Calculated properties

| formula | space group | experiment | method | result |
|---|---|---|---|---|
| Ba2Ti2O5 (barium titanium oxide) | P4/mmm | - | r²SCAN+U | unscreened plasma frequency 1.39 eV; root mean square (RMS) electron velocity on the Fermi surface 2.87 ×10⁵ m/s; product of electrical resistivity ρ and carrier mean free path λ 75.1 ×10⁻¹⁶ Ω m²; min. plasma freq. 0.49 eV; largest intraband plasma frequency 1.67 eV; product of bulk resistivity and mean free path (ρ0λ) along the optimal axis 52.8 ×10⁻¹⁶ Ω m² |
| Au4BiSb3 | Pm-3m | - | r²SCAN | Bader volume averaged over Au sites 24.3 Å^3; Bader volume averaged over Bi sites 23.4 Å^3; Bader volume averaged over Sb sites 23.2 Å^3 |
| WPt6Au | P4/mmm | - | r²SCAN | unscreened plasma frequency 3.77 eV; root mean square (RMS) electron velocity on the Fermi surface 3.67 ×10⁵ m/s; product of electrical resistivity ρ and carrier mean free path λ 14.5 ×10⁻¹⁶ Ω m²; min. plasma freq. 2.61 eV; largest intraband plasma frequency 4.23 eV; product of bulk resistivity and mean free path (ρ0λ) along the optimal axis 12.1 ×10⁻¹⁶ Ω m² |
| YNi2Sn2 intermetallic | I4/mmm | - | r²SCAN | mean interband ε″ (800–2500 nm) 19 |
| PtSe2 (platinum selenide) | Cmcm | PtSe2 (P-3m1): volume 20.18 Å³/atom (diffraction) | r²SCAN | mean atomic volume 20.2 A^3/atom |
| Sr2CuAg2 intermetallic | C2/m | - | r²SCAN | reflectivity at 450 nm 58 %; reflectivity at 550 nm 60 %; reflectivity at 633 nm 60 %; reflectivity at 650 nm 62 % |
| YGaBr (yttrium gallium bromide) | P-3m1 | - | r²SCAN+rVV10 | DOS(EF) 0.18 per eV per atom |
| BiCuSe3 (bismuth copper selenide) | C2/m | - | r²SCAN+rVV10 | ΔEf -0.16 eV/atom |